First-principles data

TiWO5 [I4mm], at 20 GPa | HSE06 | calculated direct gap Eg,dir 2.423 eV
CdZn5S6 [P3m1] | LDA | calculated direct gap Eg,dir 1.604 eV
alpha-cristobalite-like carbon dioxide, -2.4% equibiaxial strain in (001) | GW (G0W0@PBE) | calculated direct gap Eg,dir 9.870 eV
cubic barium tin oxide | PW91 | calculated direct gap Eg,dir 1.087 eV [expt.: smallest direct gap = 3.1 eV (cubic perovskite, single crystal, optical transmission)]
Lu2CdS4 [Fd-3m], -1.6% biaxial strain in the (001) plane | HSE06@PBE | calculated direct gap Eg,dir 2.131 eV [expt.: unstrained Lu2CdS4 (Fd-3m): band gap = 2.5 eV (powder, 300 K, optical)]
ordered AlSe₀.₇₅S₀.₂₅ [P3m1] | PBE+rVV10L | calculated direct gap Eg,dir 2.175 eV
ordered Ge₁.₅Si₁.₅N₄ [C2], -4.5% axial strain in the [001] direction | HSE06@PBE | calculated direct gap Eg,dir 4.379 eV
CdHg2Te3 [Imm2] | B3LYP | calculated direct gap Eg,dir 0.773 eV